First-principles data

According to r2SCAN+rVV10, RbYTe2 [R-3m] has a mean atomic volume of 36.8 Å³/atom.
At the HSE06 level, TaMo<sub>2</sub>O<sub>6</sub> (tantalum molybdenum oxide) [P4<sub>2</sub>/mnm] shows a mean atomic volume of 11.6 Å³/atom.
At the r2SCAN level, La<sub>2</sub>IrO<sub>6</sub> (lanthanum iridium oxide) [P2<sub>1</sub>/c] shows a mean atomic volume of 14.7 Å³/atom.
At the r2SCAN+rVV10 level, PbGe7 [P-43m] shows a mean atomic volume of 24.6 Å³/atom.
At the r2SCAN level, YMoC<sub>2</sub> (yttrium molybdenum carbide) [Pnma] shows a mean atomic volume of 13.0 Å³/atom.
According to HSE06+D3, Ba(AsF6)2 [P-4m2] has a mean atomic volume of 16.5 Å³/atom.
At the r2SCAN level, intermetallic Sr<sub>2</sub>IrAl [R3m] shows a mean atomic volume of 33.2 Å³/atom.
At the r2SCAN+U level, GeW7Si16O48 [C2] shows a mean atomic volume of 12.1 Å³/atom.
According to r2SCAN+rVV10, Sc<sub>6</sub>S<sub>5</sub> (scandium sulfide) [C2/m] has a mean atomic volume of 18.5 Å³/atom.
According to r2SCAN, V<sub>64</sub>BC<sub>15</sub> [I-4m2] (NM calculation) has a mean atomic volume of 11.8 Å³/atom.
Experiment gives BaNb2O6 (P21/c) a volume of 13.86 Å³/atom (diffraction). According to HSE06, BaNb<sub>2</sub>O<sub>6</sub> (barium metaniobate) [Pmma] has a mean atomic volume of 14.0 Å³/atom.
According to PBEsol, intermetallic Ti<sub>2</sub>Ag [I4/mmm] has a mean atomic volume of 16.6 Å³/atom.
Experimentally, CaSnO3 (Pm-3m) has a volume of 10.97 Å³/atom (diffraction). According to r2SCAN, CaSnO<sub>3</sub> (calcium stannate) [Cmcm] has a mean atomic volume of 12.2 Å³/atom.
At the r2SCAN+rVV10 level, AgZn3InS5 [C2221] shows a mean atomic volume of 21.1 Å³/atom.
At the optB86b-vdW level, Ge<sub>2</sub>Se<sub>3</sub> [R-3m] shows a mean atomic volume of 22.2 Å³/atom.
According to r2SCAN, Nb5Ge [Cmmm] has a mean atomic volume of 17.5 Å³/atom.